Ni5Sn (space group Cmmm, #65)
functional: r2SCAN
volume: 12 Å³/atom

molybdenum diarsenide (space group C2/m, #12), [001] axis strained uniaxially by +1.5%
functional: r2SCAN+D3(BJ)
calculated band gap: 0.0 eV
experimental value: unstrained MoAs2 (C2/m): band gap 0 eV (a metal, no gap)

Hf2GaGe3 (space group R-3m, #166)
functional: PBEsol
lowest optical phonon at the zone centre (negative if imaginary): -102.3 cm⁻¹

Sr2Cu3O5 (space group Cmmm, #65)
functional: r2SCAN
lattice constant a: 3.915 Å
lattice constant b: 19.33 Å
lattice constant c: 3.473 Å
density: 5.634 g/cm³
mean distance to the nearest neighbour: 2.047 Å
mean distance from Sr to its 8 nearest neighbours: 2.619 Å
experimental value: a = 3.929 Å (290 K, powder X-ray diffraction, on the paper's own axes)

NbCoMo4 (space group Cmm2, #35), biaxial ε∥ = +1.6%, (001) plane
functional: PBEsol
remark: without LO-TO splitting
highest zone-center phonon: 272 cm-1

Zr2Sn (space group I4/mmm, #139)
functional: LDA
density of states within about 0.2 eV of the Fermi level: 0.760 states/eV per atom
mean Fermi velocity: 2.715 10⁵ m/s

RbNaZnO2 (space group C2/c, #15)
functional: PBEsol
electron effective mass: 0.31 m_e

Si4Ge3Sn (space group P3m1, #156)
functional: PBEsol
volume: 23 Å³/atom

BeMg3Te4 (space group Cm, #8)
functional: DD-r2SCANH+SOC
calculated band gap: 3.5 eV

PtAsS (space group Pmn21, #31)
functional: r2SCAN
density of states within about 0.2 eV of the Fermi level: 0.563 states/eV per atom
Drude plasma energy (mean over directions): 4.044 eV
resistivity times mean free path, ρλ (mean over directions): 14.57 10⁻¹⁶ Ω m²

Ti2RuZn (space group P4/mmm, #123)
functional: PBEsol
volume: 15 Å³/atom

Mg2AgInS4 (space group I-42m, #121)
functional: r2SCAN
lattice constant a: 5.798 Å
lattice constant c: 11.24 Å
density: 3.513 g/cm³
mean distance to the nearest neighbour: 2.470 Å

SrCa2P2 (space group P-3m1)
functional: AFQMC
cohesive energy: 3.721 eV/atom

CaScCu2Ge2 (space group P-3m1, #164)
functional: optB86b-vdW
volume: 18 Å³/atom

anatase-type ZrO2 (space group I41/amd), +2.4% biaxial strain in the (110) plane, other dimensions held
functional: MS-B86bl
calculated smallest direct gap: 4.277 eV
experimental value: unstrained ZrO2 (monoclinic, P21/c): smallest direct gap 5.3 eV (electron energy loss spectroscopy)

Li4SrSb2 (space group R-3m, #166)
functional: BEEF-vdW
electron effective mass: 0.37 m_e